Computed values

cubic GeTiO4 (F-43m) (keeping the GeSiO4 lattice) was studied in DFT (PBEsol) (remark: doubtful), where its avg. NN distance rNN equals 1.665 angstrom.
Within DFT (r2SCAN), NbAs (P-6m2) is found to have a density of states within about 0.2 eV of the Fermi energy of 0.182 states/eV per atom.
In the lab, unstrained Ta (P-421m) shows a volume of 18.41 Å³/atom (diffraction). Within spline MEAM (force field), tetragonal Ta (P42/mnm) (uniaxial strain ε = -2% along [001]) is found to have a mean atomic volume of 18.4 Å³/atom.
ZrNiAl (P-62m) was studied in DFT (PBE), where its density of states within about 0.2 eV of the Fermi energy equals 0.544 states/eV per atom.
orthorhombic SnTiBa2O6 (Pmm2) (uniaxial strain ε = -1.6% along [001]) was studied in DFT (PBEsol), where its calculated bandgap equals 2.09 eV.
Within MACE-MPA-0 (machine-learned potential), monoclinic ZnCd2MgO4 (Pm) is found to have a bulk modulus B0 of 97 GPa.
tetragonal Ga2Mn3V3N2 (P-4m2) was studied in DFT (PBE), where its heat of formation equals -0.47 eV atom⁻¹.
orthorhombic MoW2Si6 (C222) (-2.4% isotropic strain within the (100) plane) was studied in DFT (PBEsol), where its lattice constant a equals 4.631 angstrom, its lattice parameter b equals 7.740 angstrom, its lattice parameter c equals 6.432 angstrom, its volumetric mass density equals 9.106 g/cm^3, its avg. NN distance rNN equals 2.506 angstrom and its d_min(Si–first shell) equals 2.500 angstrom.